ordered In0.4Al0.2Ga0.4P0.8As0.2 (space group Cm), uniaxial strain ∥ [100]: +2.4%, transverse dimensions constant / HSE06 / theoretical Eg^dir 1.698 eV / E_strain 5.988 meV atom⁻¹ / stress along the uniaxial loading direction (positive for tension) 3.431 GPa
CCl3F3Ge (space group C2/m) / B3PW91 / theoretical Eg^dir 6.746 eV
C3H5N9 (space group P-1) / PBE0 / theoretical Eg^dir 5.479 eV
C3H5ClN2O (space group P21/c) / OFR2 / theoretical Eg^dir 4.581 eV
ordered Ga0.5Al0.5Sb0.5As0.5 (space group Pmm2) / HSEsol / theoretical Eg^dir 0.898 eV / median of the optical transition energies 4.211 eV
ordered Mg0.5Cd0.25Zn0.25O (space group P3m1), under biaxial strain of -1.2% in the (0001) plane / HISS / theoretical Eg^dir 3.009 eV / harmonic average of the effective mass of holes over crystal directions 1.324 m0
MgZn7S5Se3 (space group P3m1) / HSE06 / theoretical Eg^dir 2.700 eV
SnS2 (space group R-3m) / HSE06+D3(BJ) / theoretical Eg^dir 2.535 eV [experiment: SnS2 (P-3m1): smallest direct gap = 2.88 eV (optical measurement)]
Cs4Li3AgTi2Te8 (space group C2), under biaxial strain of -2% in the (001) plane / r2SCAN / theoretical Eg^dir 1.701 eV
wurtzite InAs (space group P63mc), +4.5% shear strain between [0001] and [1-100] / r2SCAN (remark: doubtful: the gap is so narrow that the bands may be crossed or inverted) / theoretical Eg^dir 0.142 eV [experiment: InAs (wurtzite, P63mc): band gap = 0.48 eV (nanostructure, 10 K, polarized photocurrent spectroscopy)]
C4H5N3Se5 (space group P-1) / HSE06+D3(BJ) / theoretical Eg^dir 1.975 eV
C3H3BrN2O3 (space group P21/m) / CAM-B3LYP / theoretical Eg^dir 7.298 eV